First-principles data

| Compound | Symmetry | Method | Volume per atom [A^3/atom] | experimental value |
|---|---|---|---|---|
| SnHfS3 | Pnma | SevenNet-l3i5 (machine-learned potential) | 25 | volume = 23.42 Å³/atom (diffraction) |